First-principles data

We ran PBE on Nb2MnP in I-4 and found that its total magnetic moment per atom is 0.00 μB per atom. We ran r2SCAN on cubic perovskite KTaO<sub>3</sub> and found that its mean high-frequency relative permittivity is 4.913, its directionally averaged long-wavelength refractive index is 2.216 and its n<sub>e</sub> − n<sub>o</sub> is 0.000. In experiments on it, the electronic permittivity is 4.592 and the refractive index is 2.24 (cubic, single crystal, at 623 nm). When CsInPb<sub>2</sub>F<sub>6</sub> (cesium indium lead fluoride) in No. 146 is calculated with LAK, the mean atomic volume is 20.9 Å3/atom. We ran PBEsol on Sc5In2N7 in C2/m (-2.25% biaxial strain in the (001) plane) and found that its mean atomic volume is 11.2 Å3/atom. When ordered W<sub>0.5</sub>Mo<sub>0.5</sub>SSe in No. 156 (+1.2% biaxial strain in the (0001) plane) is calculated with PBE+D3(BJ), the a-axis lattice constant is 3.252 Å, the length of lattice vector c is 12.39 Å, the ρ is 7.339 g/cc, the mean nearest-neighbor separation is 2.456 Å, the smallest first-neighbour distance of sulfur is 2.415 Å and the distance from S to its farthest first-shell neighbor is 2.421 Å. When GeS in No. 72 is calculated with HSE03 (remark: doubtful: the step to a band edge, which was taken from another method's bands, may not hold here), the theoretical band gap is 0.00 eV. As measured, GeS (phase not stated) has a band gap of 1.65 eV (direct). We ran PBE+D3(BJ) on ZrPtS<sub>4</sub> (zirconium platinum sulfide) in No. 12 and found that its bulk modulus K is 39 GPa. When ThCr2Si2-type BaCo<sub>2</sub>As<sub>2</sub> is calculated with PET-OMat-S (machine-learned potential), the formation energy is -0.61 eV per atom. We ran PBEsol on ZrTiO4 in Pc (remark: doubtful) and found that its electron band mass is 1.86 mₑ. When Ga<sub>2</sub>AlPAs<sub>2</sub> in No. 44 is calculated with PBE, the formation energy is -0.42 eV per atom. We ran PET-OMAD-S (machine-learned potential) on o-HfO<sub>2</sub> in No. 29 and found that its mean atomic volume is 10.9 Å3/atom. Experiment gives HfO2 (P21/c) a volume of 11.53 Å³/atom (diffraction). When PbGe<sub>7</sub> (lead germanide) in No. 38 is calculated with PET-MAD-S 1.6 (machine-learned potential), the formation energy is 0.10 eV per atom. We ran PBEsol on rutile VO2 in P42/mnm and found that its density of electronic states g(E) within roughly 0.2 eV on either side of the Fermi level is 0.507 states/eV per atom and its spin polarisation near the Fermi level is 83.13 %. When LaScO<sub>3</sub> (lanthanum scandium oxide) in No. 167 is calculated with PBE, the directionally averaged hole effective mass (harmonic mean) is 0.849 mₑ. When NiAg in R-3m is calculated with EAM (force field), the C44 is 33.41 GPa, the Poisson's ratio (Hill) is 0.367, the longitudinal wave velocity of the polycrystalline aggregate is 4.309 km s⁻¹, the shear sound speed (polycrystalline) is 1.974 km s⁻¹ and the elastic Debye temperature θ<sub>D</sub> is 271.2 K. We ran PBEsol on TiCrN<sub>2</sub> (titanium chromium nitride) in No. 123 (-2.4% biaxial strain in the (110) plane) (remark: doubtful) and found that its elastic strain energy is 24.37 meV per atom.